{"formula": "ordered In0.5Al0.5N", "sg": "Pna21, no. 33", "case": "(010)-oriented surface, film 10.0 angstroms in thickness", "xc": "HSE", "ionization energy [eV]": 6.19}
{"formula": "CdS", "sg": "Cm", "xc": "DD-r2SCANH", "computed widest band gap in the vicinity of the Fermi level [eV]": 2.493, "computed E_gap (HOMO-LUMO) [eV]": 2.493, "observed": "CdS (P63mc): band gap 2.58 eV (at 1.3 K)"}
{"formula": "ordered Ga0.2Al0.8N", "sg": "I-4, no. 82", "case": "(100)-oriented surface, film 7.0 angstroms in thickness", "xc": "r²SCAN", "EA [eV]": 5.06}
{"formula": "AlCuNi2", "sg": "I4/mmm, no. 139", "case": "Pb incorporated on the Al sublattice (Pb_Al), on 1 of 8 sublattice sites", "xc": "N12", "density of states within about 0.4 eV of the Fermi energy [states/eV per atom]": 0.386}
{"formula": "Zr2Hf4CN5", "sg": "C2/m, no. 12", "xc": "r2SCAN+SOC", "remark": "doubtful: it includes the strain energy of another functional's geometry", "E_f [eV atom⁻¹]": -1.81}
{"formula": "AlNiRhY2", "sg": "Imm2, no. 44", "case": "(100)-oriented surface, film 8.2 angstroms in thickness", "xc": "HSE", "remark": "doubtful: it includes the strain energy of another functional's geometry", "surface energy per unit area [J m-2]": 1.46}
{"formula": "InY4Se2S", "sg": "I4/mmm, no. 139", "xc": "HSEsol", "Debye temperature Θ_D from the average sound velocity [K]": 330.4}
{"formula": "Cu2TlKCl4", "sg": "I222, no. 23", "case": "(010)-oriented surface, film 18.4 angstroms in thickness", "xc": "GGA-PBEsol", "ionization energy [eV]": 5.79}
{"formula": "Ga2BAs2Sb", "sg": "Imm2, no. 44", "xc": "GGA-PBEsol", "arithmetic mean of the Voigt and Reuss shear moduli [GPa]": 52.88, "Hill-averaged Young's modulus [GPa]": 129.5, "VRH Poisson's ratio": 0.225, "polycrystalline longitudinal sound velocity [km/s]": 5.162, "polycrystalline transverse sound velocity [km/s]": 3.076, "Debye temperature Θ_D from the average sound velocity [K]": 368.1}
{"formula": "ordered Hf0.2Zr0.3Ti0.5Zn", "sg": "I4mm, no. 107", "xc": "r²SCAN", "calculated density [g/cm3]": 7.593, "average nearest-neighbor distance [Å]": 2.762, "a-axis length [Å]": 4.543, "c [Å]": 32.30, "average distance between Zr and its 8 nearest neighbours [Å]": 2.796, "average distance between Ti and its 8 nearest neighbours [Å]": 2.762}
{"formula": "ZnIn2GeN4", "sg": "I-42m", "case": "(100) surface, 7.1 Å film", "xc": "HISS", "ionization energy [eV]": 6.76}
{"formula": "PtPdGe", "sg": "P4/nmm, no. 129", "case": "neutral O in an interstitial position (O_i), 24-atom supercell", "xc": "vdW-DF-C09", "density of states within about 0.4 eV of the Fermi energy [states/eV per atom]": 0.224}